First-principles data

1. C54-TiSi2: PBEsol cell length a 4.764 Å, unit-cell edge length b 8.180 Å, lattice constant c 8.523 Å, density 4.161 g cm⁻³, average nearest-neighbor distance 2.528 Å, smallest interatomic separation 2.521 Å; vs experiment: a = 4.8, b = 8.268, c = 8.552 Å (diffraction, on the paper's own axes), density 4.12 g/cm³ (C54, calculated from lattice constants, X-ray)
2. La2Br5Cl (space group Pm): PBEsol bulk elastic modulus 32 GPa
3. trigonal Hf3W3C2N4 (space group No. 150): LDA density of states within about 0.4 eV of the Fermi energy 0.319 states/eV per atom, energy of mixing ΔE_mix (reference states: HfWN2 and HfWC2, both in space group P-6m2) -81.58 meV per atom
4. trigonal NbMoSSe3 (space group No. 156), arsenic atom occupying a sulfur lattice site (As_S) (next to 3 Nb), 1 out of 6: PBE+D3(BJ) substitution energy E_sub 2.2 eV
5. InBr (space group Cmcm), (010) surface, 12.1 Å film: HSE06 electron affinity (EA) 2.9 eV
6. tetragonal W-Mo-Cu-Al compound WMoCuAl5 (space group No. 123): PBE density of states within about 0.4 eV of the Fermi energy 0.157 states/eV per atom
7. triclinic indium aluminum oxide (InAlO3) (space group No. 1), zirconium atom occupying an aluminum lattice site (Zr_Al) (6-fold site), 1 out of 6: PBE substitution energy E_sub -1.1 eV
8. indium antimonide (InSb), (110) slab, ca. 9 Å thick, outermost antimony exchanged for phosphorus: r²SCAN theoretical minimum direct band gap 0.758 eV